Calculated properties

Hf2GeSiO8 (space group Cmm2), on the lattice of Hf2SnSiO8
functional: DD-r2SCANH
theoretical band gap: 5.04 eV

Mn2AlB2 MAB phase (space group Cmmm, no. 65), +1% biaxial strain parallel to (001)
functional: PBEsol
density of states within about 0.2 eV of the Fermi level: 0.543 states/eV per atom
spin polarisation near the Fermi level: 17.99 %
largest spin moment on one atom: 0.389 μB
energy relative to the unstrained cell: 3.018 meV/atom
mean in-plane stress, positive in tension: 5.325 GPa
measured: unstrained Mn2AlB2 (Cmmm): ordered moment 0.71 μB (for Mn, at 1.6 K, by neutron diffraction)

Cd2SnO4 (space group C2/m, no. 12)
functional: optB88-vdW
remark: doubtful: it includes the strain energy of another functional's geometry
energy relative to the Pbam structure: 76.86 meV/atom

InAl4SbAs4 (space group R3m), +1% biaxial strain in the (11-20) plane, other dimensions held
functional: HSE06
theoretical smallest direct gap: 1.179 eV
energy relative to the unstrained cell: 2.521 meV/atom
mean in-plane stress, positive in tension: 1.568 GPa

CsRbV2N4 (space group F-43m), -1% uniaxial strain along [110]
functional: AM05
volume: 17.8 Å³ per atom

Sc2MnAuC (space group P4/mmm)
functional: MACE-MPA-0 (machine-learned potential)
remark: not the ground state
energy of formation: -0.55 eV per atom

MgLa2GeO6 (space group C2/m, no. 12)
functional: rVV10
remark: doubtful
hole mass (harmonic mean over directions): 1.553 m_e

Mo2Co (space group I4/mcm, no. 140)
functional: LAK
volume: 14.4 Å³ per atom

Ta3WMo2 (space group P4/mmm, no. 123)
functional: EAM (force field)
remark: without LO-TO splitting
top optical phonon: 210 cm⁻¹

La4Se3S3 (space group Pmc2_1, no. 26)
functional: HSE06
energy of formation: -2.36 eV per atom

CuSi2 (space group Fm-3m, no. 225)
functional: HSE06
density of states within about 0.2 eV of the Fermi level: 0.310 states/eV per atom
mean Fermi velocity: 12.51 10⁵ m/s
elastic constant C11: 123.5 GPa
elastic constant C12: 103.8 GPa
elastic constant C44: -22.49 GPa

Cs3CuF6 (space group P-1, no. 2), external pressure of 6 GPa
functional: HSE06
longest distance from Cs to its first shell of neighbours: 3.245 Å
change in volume: -12.44 %